Computed values

compound  symmetry  case  theory  remark  computed electronic band gap [eV]  experiment
YMnSb2  P4/nmm, No. 129  -  DFT (PBEsol)  -  0.00  -
C9H10P2  P21, No. 4  -  DFT-LDA  -  3.10  -
RuCu3Ga5  I-4m2, No. 119  at p = 5 GPa  DFT (PBEsol)  -  0.00  -
In2NP  P3m1, No. 156  ordered P3m1 structure with 50% unlike-atom pairs  HSE06 hybrid DFT  -  0.00  -
Sn3GeSe8  P-3m1  -  rev-vdW-DF2  doubtful: the gap is so narrow that the bands may be crossed or inverted  0.05  -
In2SnF4  I4/mmm, No. 139  -  HSE06 hybrid DFT  -  1.43  -
TiCoNi2Al4  P4/mmm, No. 123  -  WC  -  0.00  -
Wadsley–Roth Nb12WO33  -  biaxial ε_∥ = +1%, (100) plane  AK13  -  2.47  -
Sc2SbTe  R-3m, No. 166  -  GAM  -  0.00  -
Pb5TeSe4  C2/m, No. 12  at p = 3 GPa  HSE06 hybrid DFT  -  0.71  -
TaCoNiAl  F-43m, No. 216  -  DFT (PBEsol)  -  0.00  -
HfCoGa2  Cmcm, No. 63  -  N12  -  0.00  -
Nb12MoW3  I4/mmm, No. 139  +1% equibiaxial strain in (001), other strain components zero  DFT (PBEsol)  -  0.00  -
Fe2Pt5Ni3  C2/m, No. 12  -  r2SCAN meta-GGA  -  0.00  -
Zr2CoNiSi2  C2/m  +1.5% uniaxial strain along [100]  HSE06 hybrid DFT  -  0.00  -
HfSnS4  P-4m2  -  HSE06 hybrid DFT  -  2.00  -
C6H6BFO2  P21/c, No. 14  biaxial ε_∥ = +2%, (010) plane  RS-DDH  -  6.62  -
MgHfNbAg  P4mm  -  PBEsol+DMFT  -  0.00  -
Cs2AuH5  I4mm, No. 107  biaxial ε_∥ = -1%, (001) plane  HSE06 hybrid DFT  -  2.31  -
Cd4MnPd5  P4/mmm, No. 123  (100)-layered antiferromagnetic order  r2SCAN meta-GGA  -  0.00  -
Pt4Cu2Se3S3  P3m1, No. 156  -  HSE03  doubtful  0.49  -
Zn8Se3Te5  P3m1, No. 156  -  HSE06 hybrid DFT  -  1.51  -
C16H28N2O2Zn  C2, No. 5  -  HSE06+D3  -  3.96  -
GaAlTe2  P-6m2, No. 187  -  r²SCAN+D3(BJ)  -  0.83  -
K2Li2HfS4  C2/m, No. 12  constrained to the K2Li2HfSe4 lattice  DFT (PBEsol)  -  1.60  -
HfTaW6S12Se4  Imm2  at 1 GPa  rVV10  -  0.00  -
CrRu2ZnN  P4/mmm  -  HSE06 hybrid DFT  -  0.00  -
Sc2In2P3F3  C2  +3% uniaxial strain along [010], other dimensions held  HSE06 hybrid DFT  -  1.28  -
Ag4AlGaB2S8  C2, No. 5  -  HSE03  -  2.76  -
Ba2Pd3O5  Cmmm, No. 65  at p = 10 GPa  OFR2  -  0.00  -
Al7P2As2Sb3  R3m, No. 160  -  HSE06 hybrid DFT  -  1.09  -
AuCu3-type LuGa3  -  -  HSE06 hybrid DFT  -  0.00  band gap = 0 eV (a metal, no gap)